Calculated properties

TiTaW2 (space group P4mm) / SevenNet-0 (machine-learned potential) / cell volume per atom 16.5 Å³ per atom
Cl1 Ni1 (space group Fm-3m) / GGA-PBEsol / cell volume per atom 14.3 Å³ per atom
cubic Rb3Sb (space group Fm-3m) / PET-OMAD-S (machine-learned potential) / cell volume per atom 41.9 Å³ per atom
Ru1 Si1 V1 (space group F-43m) / GGA-PBEsol / cell volume per atom 15.1 Å³ per atom
cubic SrCl2, at 3 GPa / GGA-PBE / cell volume per atom 26.9 Å³ per atom; vs lab value: SrCl2 (Fm-3m) at ambient pressure: volume 28.23 Å³/atom (diffraction)
Mg6Bi3Sb (space group Cm) / GGA-PBEsol / cell volume per atom 27.1 Å³ per atom
K (space group Im-3m), +1% uniaxial strain along [110] / r²SCAN / cell volume per atom 76.3 Å³ per atom; vs lab value: unstrained K (Im-3m): volume 75.62 Å³/atom (diffraction)
Ca1 O1, +0.8% uniaxial strain along [111] / GGA-PBE / cell volume per atom 14.2 Å³ per atom; vs lab value: unstrained Ca1 O1 (Fm-3m): volume 13.95 Å³/atom (298 K, diffraction)
Ag1 Al5 Mo1 Ti1 (space group P4/mmm) / GGA-PBEsol / cell volume per atom 15.4 Å³ per atom
CaMg2N2 (space group P-3m1) / GGA-PBEsol / cell volume per atom 13.0 Å³ per atom
F1 I1 K2 (space group P4/mmm) / GGA-PBEsol / cell volume per atom 34.5 Å³ per atom
Si / GGA-PBEsol / cell volume per atom 20.1 Å³ per atom; vs lab value: volume 20.02 Å³/atom (300 K, diffraction)
Nb3Ag (space group Cmmm) / WC / cell volume per atom 17.4 Å³ per atom
As1 Ga1, +3% uniaxial strain along [001] / GGA-PBEsol / cell volume per atom 23.3 Å³ per atom; vs lab value: unstrained As1 Ga1 (F-43m): volume 22.59 Å³/atom (diffraction)
RuO2 (space group P42/mnm), -3% biaxial strain in the (001) plane / GFN1-xTB (tight binding) / cell volume per atom 10.1 Å³ per atom; vs lab value: unstrained RuO2 (P42/mnm): volume 10.46 Å³/atom (diffraction)
LiBaF3 (space group Pm-3m), +2% uniaxial strain along [001] / GGA-PBEsol / cell volume per atom 12.5 Å³ per atom
B2 CuSc (space group Pm-3m) / GGA-PBEsol / cell volume per atom 16.4 Å³ per atom; vs lab value: volume 17.26 Å³/atom (diffraction)
zinc-blende SiC, -1.2% uniaxial strain along [110] / PET-MAD-S 1.6 (machine-learned potential) / cell volume per atom 10.3 Å³ per atom; vs lab value: unstrained SiC (F-43m): volume 10.35 Å³/atom (diffraction)
Na (space group P6_3/mmc) / LDA / cell volume per atom 33.4 Å³ per atom; vs lab value: volume 37.81 Å³/atom (5 K, diffraction)
Al4 P1 Sb3 (space group R3m) / PET-OMat-S (machine-learned potential) / cell volume per atom 27.7 Å³ per atom
Al1 N1, +1% biaxial strain in the (0001) plane / PBE+D4 / cell volume per atom 10.5 Å³ per atom; vs lab value: unstrained Al1 N1 (P63mc): volume 10.43 Å³/atom (diffraction)
Ga2 Li1 Pt1 (space group Fm-3m) / GGA-PBEsol / cell volume per atom 14.1 Å³ per atom; vs lab value: volume 13.87 Å³/atom (diffraction)
rock-salt LaP, at 8 GPa / rSCAN / cell volume per atom 25.5 Å³ per atom; vs lab value: LaP (Fm-3m) at ambient pressure: volume 27.34 Å³/atom (diffraction)
hexagonal La2O2S, at 16 GPa / GGA-PBEsol / cell volume per atom 17.1 Å³ per atom; vs lab value: La2O2S (P-3m1) at ambient pressure: volume 19.70 Å³/atom (diffraction)